We ran rSCAN on RhPtAl2 (Fm-3m) (on the lattice of RhNiAl2) and found that its electronic DOS in a window of about ±0.2 eV centered on the Fermi energy is 0.577 states/eV per atom and its average Fermi velocity is 5.241 10⁵ m/s. We ran PBEsol on Ga2O5Zr (Cmcm) and found that its calculated energy band gap is 3.52 eV. When Ta3Cr5 (Cmmm) is calculated with PBEsol, the mean atomic volume is 13.6 Å^3/atom. When B2 CaTe (at 0.5 GPa) is calculated with r²SCAN, the mean atomic volume is 29.8 Å^3/atom. In the lab, CaTe (Fm-3m) at ambient pressure shows a volume of 31.93 Å³/atom (diffraction). When Al2S2Se3Zn2 (P-3m1) is calculated with LDA, the heat of formation is -0.78 eV/atom. We ran rev-vdW-DF2 on F4GeIn2 (I4/mmm) and found that its absorption edge at α = 10 μm⁻¹ is 2.128 eV, its reflectance (589 nm) is 33.31 %, its refractive index at 589 nm is 3.679, its k at 589 nm is 0.419, its refractive index at 193 nm is 1.602 and its k at 193 nm is 1.455. When NaNCO (Cmcm) (at 8 GPa) is calculated with TASK (remark: doubtful), the hole eff. mass (directional harmonic avg.) is 2.774 m_0. We ran r2SCAN+D4 on C14H20CuF12N2O2 (P2/c) and found that its heat of formation is -0.76 eV/atom. We ran r2SCAN+D3(BJ) on C3H12AlN (R3m) (+3.6% biaxial strain in the (11-20) plane) and found that its mean atomic volume is 9.6 Å^3/atom. When Cs2MgP2Pb (P-4m2) is calculated with PET-OMat-S (machine-learned potential), the mean atomic volume is 33.8 Å^3/atom. When Hf2IrPdSi2 (Pmc21) is calculated with PET-OMat-S (machine-learned potential), the mean atomic volume is 16.1 Å^3/atom. When MnGaAl (P42/mmc) is calculated with r²SCAN, the magnetic moment is 0.67 μB per atom. When Se2Sn2Te3Zn3 (C2/m) is calculated with LDA, the electronic DOS in a window of about ±0.2 eV centered on the Fermi energy is 0.163 states/eV per atom. We ran WC on AlC4LiN4 (P-43m) (remark: doubtful) and found that its hole eff. mass (directional harmonic avg.) is 3.876 m_0. We ran PBEsol on Ba3IrO5 (Immm) and found that its electronic DOS in a window of about ±0.2 eV centered on the Fermi energy is 0.312 states/eV per atom. We ran r²SCAN on Y3InN2 (P63/mmc) (at 4 GPa) and found that its electronic DOS in a window of about ±0.4 eV centered on the Fermi energy is 0.314 states/eV per atom.